## rutile TiO2 (space group P42/mnm)
r²SCANh results
remark: of the electrons alone, at long wavelengths
refractive index: 2.52
birefringence: 0.215
measured: refractive index = 2.76 (rutile, average), size of the birefringence = 0.29 (rutile, at 589 nm, uniaxial positive)

## wurtzite cadmium monosulfide
revPBE results
remark: of the electrons alone, at long wavelengths
refractive index: 2.44
birefringence: 0.0150
measured: refractive index = 2.44, size of the birefringence = 0.023 (cadmium yellow pigment)

## Ca2Mg5Si8O22(OH)2 (space group C2/m)
HSE06+D3 results
remark: of the electrons alone, at long wavelengths
refractive index: 1.61
birefringence: 0.0281
measured: refractive index = 1.622 (tremolite, single crystal, at 589 nm, mean of the principal indices), size of the birefringence = 0.027 (tremolite, at 589 nm, mean birefringence)

## perovskite KCoF3 (space group Pm-3m), on the r2SCAN+D3 structure
PBEsol+U results
remark: on the structure from r²SCAN+D3, of the electrons alone, at long wavelengths
refractive index: 1.60
birefringence: 0.000
measured: refractive index = 1.468 (powder, at 589 nm, grain immersion)

## Sr(NO3)2 (space group Pa-3)
PBEsol results
remark: of the electrons alone, at long wavelengths
refractive index: 1.62
birefringence: 0.000
measured: refractive index = 1.5665 (cubic, at 589 nm)

## beryllium telluride (BeTe) (space group F-43m), geometry optimized with r2SCAN
r²SCAN with independent particles and HSE06's gap, at 589 nm results
refractive index: 2.73
birefringence: 0.000
measured: refractive index = 2.65 (at 589 nm)

## γ-copper monochloride, geometry optimized with r2SCAN
r²SCAN with independent particles and r²SCAN's gap results
remark: at long wavelengths
refractive index: 2.17
birefringence: 0.000
measured: refractive index = 1.93 (visible light)

## monoclinic gallium monotelluride
r²SCAN0 results
remark: of the electrons alone, at long wavelengths
refractive index: 2.64
birefringence: 0.521

## double perovskite barium yttrium tantalate (space group Fm-3m)
PBE0 results
remark: of the electrons alone, at long wavelengths
refractive index: 2.01
birefringence: 0.000

## kyawthuite (bismuth antimonate)
RPBE results
remark: of the electrons alone, at long wavelengths
refractive index: 2.35
birefringence: 0.189

## alpha-tellurium(IV) oxide (space group P41212)
revPBE+D3 results
remark: of the electrons alone, at long wavelengths
refractive index: 2.43
birefringence: 0.173
measured: refractive index = 2.26 (at 633 nm), size of the birefringence = 0.16 (paratellurite, single crystal, at 589 nm)

## BT4 (BaTi4O9) (space group Pmmn)
PBEsol results
remark: of the electrons alone, at long wavelengths
refractive index: 2.40
birefringence: 0.0783
measured: refractive index = 2.44 (orthorhombic, at 589 nm, greatest principal value)

## NaCl-type barium monosulfide
r²SCANh results
remark: of the electrons alone, at long wavelengths
refractive index: 2.06
birefringence: 0.000
measured: refractive index = 2.155 (at 589 nm)

## europium(III) tungstate (Eu2W3O12) (space group C2/c), geometry optimized with r2SCAN
HSE06 results
remark: on the structure from r²SCAN, of the electrons alone, at long wavelengths
refractive index: 1.94
birefringence: 0.0442

## α-nitrate of potash
HSE06 results
remark: of the electrons alone, at long wavelengths
refractive index: 1.41
birefringence: 0.149
measured: refractive index = 1.335 (at 589 nm, lower of two listed indices), size of the birefringence = 0.172 (niter, single crystal, at 589 nm)

## CdCl2-type cobaltous chloride
revPBE results
remark: it relaxed far from the starting structure; of the electrons alone, at long wavelengths
refractive index: 1.94
birefringence: 0.726
measured: refractive index = 1.51 (at 630 nm)

## wolframite-type MgWO4 (space group P2/c)
HSEsol results
remark: of the electrons alone, at long wavelengths
refractive index: 1.98
birefringence: 0.180
measured: refractive index = 2.016 (at 1064 nm, middle principal value, prisms)

## weissbergite (thallium antimony disulfide)
RPBE results
remark: of the electrons alone, at long wavelengths
refractive index: 2.35
birefringence: 1.14

## scheelite-type strontium molybdate(VI) (space group I41/a)
PBE+U results
remark: of the electrons alone, at long wavelengths
refractive index: 1.89
birefringence: 0.00113
measured: refractive index = 1.91 (at 589 nm)

## bixbyite diindium trioxide
HSEsol results
remark: of the electrons alone, at long wavelengths
refractive index: 2.01
birefringence: 0.000
measured: refractive index = 2.093 (cubic, at 589 nm)

## eulytine (bismuth orthosilicate)
B3LYP results
remark: of the electrons alone, at long wavelengths
refractive index: 1.91
birefringence: 0.000
measured: refractive index = 2.029 (at 589 nm)

## galena (lead monosulfide)
PBE results
remark: of the electrons alone, at long wavelengths
refractive index: 3.98
birefringence: 0.000
measured: refractive index = 4.3 (galena, at 589 nm)

## sodium bromate (NaBrO3) (space group P213)
r²SCAN0 results
remark: of the electrons alone, at long wavelengths
refractive index: 1.58
birefringence: 0.000
measured: refractive index = 1.611 (powder, at 589 nm, grain immersion in white light)

## perovskite KZnF3 (space group Pm-3m)
HSEsol results
remark: of the electrons alone, at long wavelengths
refractive index: 1.49
birefringence: 0.000
measured: refractive index = 1.53 (at 589 nm)